[r2SCAN+rVV10] OsS2Cl12 [C2/m] (remark: doubtful: it includes the strain energy of another functional's geometry): formation energy from the elements = -0.5 eV atom⁻¹
[MACE-MPA-0 (machine-learned potential)] Al₄MnRh₂ [No. 123]: K0 = 143 GPa
[HSE06 hybrid DFT] IrRb₄S₄ [No. 12] (remark: not the ground state): magnetic moment per atom = 0.3 μB per atom
[DFT (PBEsol)] AgNiSn₂ [No. 11]: average distance from the Ag site to its 9 nearest neighbors = 2.839 Å
[r2SCAN meta-GGA] CSi₇ [No. 115], uniaxial strain ∥ [110]: -3%: average transverse strain = 0.823 %
[HSE06+D3] fcc argon, at 6 gigapascals: theoretical E_gap = 11.1 eV; vs lab value: Ar (fcc, Fm-3m) at ambient pressure: band gap = 14.2 eV
[HSE06 hybrid DFT] MgPb₂Te₄Zn [No. 6]: average electron effective mass = 0.47 m_0
[RPA@r2SCAN] GeIr [No. 62]: formation energy from the elements = -0.3 eV atom⁻¹; vs lab value: formation enthalpy = -66.21 kJ/mol, or -0.3431 eV/atom (direct synthesis calorimetry)
[r2SCAN meta-GGA] LiO₂Ta [No. 160]: theoretical E_gap = 2.0 eV
[r2SCAN meta-GGA] AgO₃Y [No. 167]: V/N = 13 Å³ per atom
[r2SCAN meta-GGA] cadmium sulfide (CdS) [No. 186]: theoretical Eg (direct) = 1.541 eV; vs lab value: CdS (sphalerite, F-43m): band gap = 2.42 eV (298 K)
[DFT (PBEsol)] CdPt₂Sc [No. 123]: K0 = 160 GPa
[r2SCAN meta-GGA] Cr₄Se₈Sr [No. 166], spin-restricted: V/N = 23 Å³ per atom
[DFT (PBEsol)] In₂S₈Zn₅ [No. 119], uniaxial strain ∥ [110]: +1.6%, transverse dimensions constant: average electron effective mass = 0.16 m_0
[r2SCAN meta-GGA] Rb2BaZn2S4 [C2/m]: theoretical E_gap = 2.4 eV
[PET-MAD-S 1.6+D3(BJ) (machine-learned potential)] As₂BaCl₈ [No. 12]: V/N = 28 Å³ per atom
[DFT (PBEsol)] Cr₂GaNaO₈ [No. 12], biaxially strained by +3.6% in the (100) plane: energy difference ΔE with respect to the unstrained lattice = 9.817 meV atom⁻¹, mean in-plane stress σ∥ (positive = tensile) = 3.317 GPa
[PET-OMat-S (machine-learned potential)] In₂O₆W [No. 12]: V/N = 13 Å³ per atom
[LAK] AlGaInN₄Sc [No. 6]: V/N = 13 Å³ per atom
[PBEsol+D3] Cd₃Te₄Zn [No. 215]: average electron effective mass = 0.06 m_0
[MN15-L] AlC₂HgNb₄ [No. 187]: reflectance at 589 nm = 45.79 %, index of refraction at 589 nm = 3.424, absorption index k at 589 nm = 2.386, index of refraction at 193 nm = 1.986, absorption index k at 193 nm = 2.301
[DFT-LDA] Cu₃MoTi₄ [No. 123], uniaxial strain ∥ [100]: -2.4%: mean density of states in a window of roughly ±0.2 eV centred on EF = 1.175 states/eV per atom, spin polarisation near the Fermi level = 0.73 %, highest spin magnetic moment among all atomic sites = 0.577 μB
[DFT (PBEsol)] In₃LiP₂Te₂ [No. 115]: Debye temperature ΘD from the average sound velocity = 196.7 K
[DFT (PBEsol)] chalcopyrite cadmium germanium arsenide, at 2 gigapascals: theoretical E_gap = 0.0 eV; vs lab value: CdGeAs2 (I-42d) at ambient pressure: band gap = 0.57 eV
[HSE06 hybrid DFT] InNb₂Ti [No. 131]: K0 = 150 GPa
[DFT (PBEsol)] BaBiLaO₆Sr [No. 8], at the lattice parameters of BaSrLaTaO₆: average electron effective mass = 0.46 m_0
[PET-OMat-S (machine-learned potential)] As₃In₅NSb [No. 160]: formation energy from the elements = 0.0 eV atom⁻¹
[PET-MAD-S 1.6 (machine-learned potential)] Pb₂SnTe₄Zn [No. 123] (remark: without LO-TO splitting): highest Γ-point phonon frequency = 135 cm⁻¹
[HSE12s+SOC] LuIrAl [P-62m], -3.6% biaxial strain in the (0001) plane, other dimensions held: theoretical E_gap = 0.0 eV
[r2SCAN meta-GGA] Ag₂MgMnO₄ [No. 10], biaxially strained by -0.75% in the (001) plane: V/N = 12 Å³ per atom
[DFT (PBEsol)] Al₃Cu₂Ru [No. 164] (remark: without LO-TO splitting): highest Γ-point phonon frequency = 331 cm⁻¹
[HSE06 hybrid DFT] CrO₆RbTe [No. 149], at 10 gigapascals: magnetic moment per atom = 0.1 μB per atom